Simulation summary

DFT-LDA gives Ba<sub>3</sub>PtO<sub>4</sub> [No. 139] (+0.5% biaxial strain in the (001) plane) an atomic volume of 17.4 Å3/atom.
r2SCAN meta-GGA predicts that Rb<sub>2</sub>SnH<sub>6</sub> [No. 164] has a frequency of the lowest Γ-point optical mode (negative values denote imaginary frequencies) of 69.50 cm⁻¹.
r2SCAN meta-GGA gives monoclinic Cs5HBrF3 [Cm] an atomic volume of 32.2 Å3/atom.
DFT (PBEsol) gives WCoRu [Imm2] a bulk elastic modulus of 285 GPa.
PET-OMat-S (machine-learned potential) predicts that KTlTeSe<sub>4</sub> [No. 8] has a bulk elastic modulus of 17 GPa.
optB88-vdW gives Ti<sub>2</sub>InN [No. 160] (remark: doubtful: it includes the strain energy of another functional's geometry) an E<sub>form</sub> of -1.15 eV/atom.
r2SCAN meta-GGA gives SrMg2S3 [P-3m1] an atomic volume of 20.6 Å3/atom.
r2SCAN meta-GGA gives Ti3Cu2Zn [P4/mmm] (on the lattice of Sc3Cu2Zn) a magnetic moment per atom of 0.51 μB/atom.
rVV10 gives CaAgSCl [No. 166] an electron effective mass m* of 0.42 m₀.
MGGAC gives Ba<sub>3</sub>MoSe<sub>6</sub> [No. 12] a computed VBM–CBM gap of 0.00 eV.
r2SCAN meta-GGA gives NaHf2N3 [P-3m1] an E<sub>form</sub> of -1.76 eV/atom.
SCAN+rVV10 gives LiO [No. 131] an atomic volume of 10.2 Å3/atom. Experimentally, LiO (P63/mmc) has a volume of 8.37 Å³/atom (diffraction).
DFT (PBEsol) gives Mn4Pt3Ni [P4/mmm] (on the lattice of Mn4Co3Ni) (remark: without LO-TO splitting) a highest optical phonon frequency at Γ of 388 cm⁻¹.
HSE06 hybrid DFT predicts that In<sub>3</sub>GaSbPAs<sub>2</sub> [No. 8] has an E<sub>form</sub> of -0.29 eV/atom.
r2SCAN+D3(BJ)-ATM gives Sr<sub>6</sub>S<sub>5</sub>Se [No. 12] an E<sub>form</sub> of -2.53 eV/atom.
HSE06 hybrid DFT gives VPd<sub>2</sub>Al [No. 225] (remark: not the ground state) a computed VBM–CBM gap of 0.00 eV.